Calculated properties

AlInPSb(11-20) in R3m, No. 160, 8.5 Å thick | PBEsol+D3(BJ) | E_vac − E_VBM 5.0 eV
AsGaInN(11-20) in R3m, No. 160, 3.7 Å thick | DFT-PBE | E_vac − E_VBM 5.2 eV
HfS3Sn(010) in Pnma, No. 62, 3.7 Å thick | DFT (LDA) | E_vac − E_VBM 6.4 eV
BiI2S2Sb in Pmc21, No. 26, isolated sheet, 1 layer thick | hybrid DFT (HSE06) | E_vac − E_VBM 6.8 eV
t-HfO2(101), 11.7 Å thick | HSE06@PBE | E_vac − E_VBM 8.0 eV
4H-CSi(10-10) in P63mc, No. 186, hydrogen-terminated film, 10.7 Å thick | DFT-PBE | E_vac − E_VBM 5.0 eV
Al2SSe in P-3m1, No. 164, isolated sheet, 2 monolayers | HSE06@PBE | E_vac − E_VBM 6.3 eV
Hg5Se2Te3(100) in Imm2, No. 44, 6.9 Å thick | DFT-PBE | E_vac − E_VBM 5.1 eV
beta-Li2O4S(100), 8.1 Å thick | DFT-PBE | E_vac − E_VBM 7.2 eV
SSeSn in C2/m, No. 12, isolated sheet, 2 monolayers | rev-vdW-DF2 | E_vac − E_VBM 6.2 eV
Ga3InN4(010) in Cm, No. 8, 4.9 Å thick | r²SCAN+D3(BJ) | E_vac − E_VBM 5.6 eV
STeZn2(11-20) in R3m, No. 160, 8.1 Å thick | DFT-PBE | E_vac − E_VBM 5.5 eV
CdSb(010) in Pbca, No. 61, 12.2 Å thick | DFT (LDA) | E_vac − E_VBM 4.6 eV
F3MgNa(100) in Pnma, No. 62, 11.0 Å thick | PBE0@PBE | E_vac − E_VBM 10.3 eV
HfSe10Zr4(10-11) in R-3m, No. 166, 8.5 Å thick | r²SCAN+SOC | E_vac − E_VBM 5.7 eV
CGeSiSn(11-20) in R3m, No. 160, 7.4 Å thick | DFT-PBEsol | E_vac − E_VBM 4.6 eV
GeSi(010) in Pmm2, No. 25, hydrogen-terminated film, 5.9 Å thick | DFT (LDA) | E_vac − E_VBM 4.5 eV
SeTeZn2(11-20) in P3m1, No. 156, 8.3 Å thick | RPBE | E_vac − E_VBM 5.5 eV
ZrSn2Se3S3, sheet | DFT-PBEsol (remark: doubtful) | E_vac − E_VBM 6.1 eV
TeZn(110), 10.6 Å thick | DFT (LDA) | E_vac − E_VBM 5.3 eV; vs experiment: ionisation energy = 5.76 eV ((110) face)
CdHgSSe(11-20) in R3m, No. 160, 8.5 Å thick | DFT (r2SCAN) | E_vac − E_VBM 5.9 eV
ClK(001), 12.4 Å thick | PBE0@PBE | E_vac − E_VBM 7.7 eV; vs experiment: ClK (Fm-3m): ionisation energy = 8.6 eV (slow-electron absorption)
Ge3Si(11-20) in P3m1, No. 156, hydrogen-terminated film, 11.9 Å thick | PW91 | E_vac − E_VBM 4.5 eV
rutile GeO2(001) in P42/mnm, No. 136, 4.3 Å thick | HSE06@PBE | E_vac − E_VBM 8.3 eV
GaS, isolated sheet | DFT (r2SCAN) | E_vac − E_VBM 6.5 eV
wurtzite HgS(10-10), 10.8 Å thick | DFT (r2SCAN) | E_vac − E_VBM 5.7 eV; vs experiment: HgS (phase not stated): ionisation energy = 5.9 eV (photoelectric threshold)
CaFH(110) in F-43m, No. 216, 11.6 Å thick | DFT (r2SCAN) | E_vac − E_VBM 5.1 eV
hexagonal AsRb3(0001), 10.9 Å thick | WC | E_vac − E_VBM 0.8 eV
GaInSb2(11-20) in P3m1, No. 156, 8.9 Å thick | DFT-PBE | E_vac − E_VBM 4.7 eV
Bi2Te3 in R-3m, No. 166, isolated sheet, 2 monolayers | DFT (LDA) | E_vac − E_VBM 5.2 eV; vs experiment: Bi2Te3 (R-3m): ionisation energy = 5.3 eV (photoemission threshold)
Ga2AlAs3 in Imm2, (010) surface, 6.1 Å film | DFT-PBE | E_vac − E_VBM 5.2 eV
Cu2InO4Sc(11-20) in P-3m1, No. 164, 8.1 Å thick | DFT (LDA) | E_vac − E_VBM 4.7 eV